DFT results

Task: estimate the PBEsol result for ordered Mg0.5Cd0.5F2 (Cmmm) (biaxial ε∥ = +1.5%, (010) plane).
Answer: lattice constant a 7.060 Å, unit-cell edge length b 6.919 Å, lattice constant c 3.290 Å, volumetric mass density 4.396 g/cm³, avg. NN distance rNN 2.061 Å and shortest Mg–X distance (X in the first shell) 2.009 Å

Task: estimate the r2SCAN result for Al2CuAg (P2/m) (biaxial ε∥ = +2.4%, (001) plane).
Answer: Fermi-surface average of vF 9.628 10⁵ m/s, E_strain 7.393 meV per atom and average of the two in-plane principal stresses (tension taken as positive) 3.486 GPa

Q: What does PBEsol give for Pb3Cs4GeBr12 (Im-3m)?
A: The conduction-band effective mass is 0.18 mₑ.

Q: What does optB88-vdW give for zincblende Si0.5Ge0.5 (biaxial ε∥ = +1.6%, (001) plane)?
A: The cell volume per atom is 23 A^3/atom.

Q: What does PBE give for SnGe3HfSiN8 (Pm) (+1.5% uniaxial strain along [100], other dimensions held) (remark: doubtful)?
A: The harmonic mean of the directional hole effective masses is 1.614 mₑ.

Task: estimate the SevenNet-0 (machine-learned potential) result for Cd2Li2NP (R3m) (remark: without LO-TO splitting).
Answer: highest Γ-point phonon frequency 373 cm⁻¹

Q: What does PBE give for ordered Mg0.5Cd0.5SnSe2 (Cmmm) (under uniaxial strain of -0.8% in the [001] direction)?
A: The cell volume per atom is 25 A^3/atom.

Task: estimate the LDA result for Cu3Ni2Co (Pmmm).
Answer: density of states within about 0.2 eV of the Fermi energy 0.855 states/eV per atom, spin polarization near EF -54.50 % and highest spin magnetic moment among all atomic sites 1.659 μ_B

In experiments on WB (I41/amd), the volume is 10.27 Å³/atom (diffraction).
Q: What does PBEsol give for alpha-WB?
A: The cell volume per atom is 10 A^3/atom.

Q: What does r2SCAN+rVV10 give for Hf2FeKO6 (Amm2) (remark: not the ground state)?
A: The calculated electronic band gap is 1.3 eV.

Task: estimate the SevenNet-0 (machine-learned potential) result for Ni3Pd3GeSi2 (P-6) (biaxial ε∥ = -1%, (0001) plane).
Answer: E_strain 1.273 meV per atom and average of the two in-plane principal stresses (tension taken as positive) -1.616 GPa

Task: estimate the r2SCAN result for V2TiWO8 (Pm) (+1.8% [010]/[001] shear strain).
Answer: total magnetic moment per atom 0.3 μB/atom

Task: estimate the r2SCAN result for AlAgSeS (I2_12_12_1) (biaxial ε∥ = -2%, (001) plane).
Answer: calculated smallest direct gap 2.142 eV

As measured, SnZnCu2Se4 (I-42m) has a volume of 22.93 Å³/atom (diffraction).
Q: What does PET-OMAD-S (machine-learned potential) give for kesterite-type SnZnCu2Se4?
A: The cell volume per atom is 23 A^3/atom.

Task: estimate the PBE+D3 result for MgZnSn2O6 (R3) (+1% biaxial strain in the (0001) plane).
Answer: cell volume per atom 12 A^3/atom

When TiO2 (TiO2(B)) is measured, the band gap is 3.0 eV (n-type).
Task: estimate the GW (G0W0 from PBE) result for TiO2 (P4_2/nmc) (same cell size and shape as ZrO2).
Answer: calculated electronic band gap 2.8 eV

Task: estimate the PBE result for AgLaOSe (P3m1).
Answer: heat of formation -1.7 eV per atom

Task: estimate the MACE-MPA-0 (machine-learned potential) result for Sn2CGe (P3m1).
Answer: cell volume per atom 22 A^3/atom

Q: What does GFN1-xTB (tight binding) give for ordered WSe0.25S1.75 (Cm)?
A: The cell volume per atom is 17 A^3/atom.

Task: estimate the revPBE result for ZnPdAl2 (Fm-3m).
Answer: cell volume per atom 15 A^3/atom

Task: estimate the PBE result for Ge2SiN4 (R3m) ((0001) in-plane biaxial strain of +1.5%, no out-of-plane cell relaxation).
Answer: harmonic mean of the directional hole effective masses 0.697 mₑ and average of the two in-plane principal stresses (tension taken as positive) 8.955 GPa

Task: estimate the PBE result for LuLaO3 (P3m1).
Answer: harmonic mean of the directional hole effective masses 1.154 mₑ

Q: What does PBEsol give for CuSbS2 (Pnma)?
A: The largest Cu–ligand distance in the first coordination shell is 2.288 Å.

Q: What does LDA give for WHfN (Cm)?
A: The heat of formation is -1.1 eV per atom.